Calculated properties

Mg$_2$Sn$_2$Pb$_4$Te$_3$S$_5$ in #1 by r2SCAN => volume 29 Å³/atom
Ba$_2$CaLa$_3$Ge$_3$Sn$_3$ in #5 by r2SCAN => volume 31 Å³/atom
Pb2Sn4TeSSe4 in No. 65 by GAM => volume 32 Å³/atom
perovskite GaLuO$_3$ in #62 by MACE-MPA-0 (machine-learned potential) => volume 11 Å³/atom
HgTe in #8 by PBEsol => volume 35 Å³/atom [expt.: HgTe (F-43m): volume = 33.50 Å³/atom (diffraction)]
ordered Ba$_{0.5}$Sr$_{0.5}$Ir in #26 by PBEsol => volume 28 Å³/atom
ZnAg$_2$CaF$_8$ in #12 by PBEsol => volume 14 Å³/atom
AgTaO3 in Pm-3m by PBEsol => volume 12 Å³/atom [expt.: AgTaO3 (R3c): volume = 12.10 Å³/atom (diffraction)]
SnCdAsSb in #8 by PBEsol => volume 31 Å³/atom
La2IrAg in R-3m by PBEsol => volume 28 Å³/atom
La$_4$Ba in #139 by PBEsol => volume 37 Å³/atom
Ta3Cu2 in Fmmm by PET-MAD-S 1.6 (machine-learned potential) => volume 16 Å³/atom
CoFe$_2$ in #164 by MEAM (force field) => volume 12 Å³/atom
SnAlZn$_2$Ba in #107 by r2SCAN+D3(BJ)+SOC => volume 24 Å³/atom
Ag$_4$Pd$_2$Ni$_2$Mg in #71 by PBEsol => volume 15 Å³/atom
InAuPt$_2$La$_3$Mg$_2$ in #38 by PBEsol => volume 23 Å³/atom
SrPtZn in P4/nmm by r2SCAN+SOC => volume 23 Å³/atom
Zr$_3$As$_2$ in #62 by SevenNet-l3i5 (machine-learned potential) => volume 20 Å³/atom
CoMo$_2$W$_2$ in #1 by EAM (force field) => volume 15 Å³/atom
Ca$_4$Cs$_4$AsPSb$_2$ in #107 by r2SCAN => volume 40 Å³/atom
MoWNb$_2$C$_4$ in #156 by r2SCAN => volume 11 Å³/atom
Ni$_3$CoFe$_4$B$_4$ in #38 by MACE-MPA-0 (machine-learned potential) => volume 9 Å³/atom
Al$_4$Ag$_3$Cu$_3$Co$_4$ in #2 by MACE-MPA-0 (machine-learned potential) => volume 13 Å³/atom
Cd$_2$GeSe$_4$ in #42 by MACE-MPA-0+D3(BJ) (machine-learned potential) => volume 28 Å³/atom
Ca2ScTaO6 in No. 225 by r2SCAN => volume 13 Å³/atom
BiScSr$_2$O$_6$ in #148 by PBEsol => volume 14 Å³/atom
Zn$_2$CuTa in #65 by SevenNet-0 (machine-learned potential) => volume 15 Å³/atom
hexagonal Pd$_2$Si by HSEsol => volume 14 Å³/atom [expt.: volume = 13.94 Å³/atom (diffraction)]
Sn$_2$V$_4$Nb$_3$ in #164 by r2SCAN => volume 16 Å³/atom
Hg$_2$Cd$_2$SeS$_3$ in #8 by r2SCAN => volume 27 Å³/atom
Pt$_3$NiNb$_8$ in #12 by optPBE-vdW => volume 17 Å³/atom
Ti$_2$Ge in #129 by MACE-MPA-0 (machine-learned potential) => volume 16 Å³/atom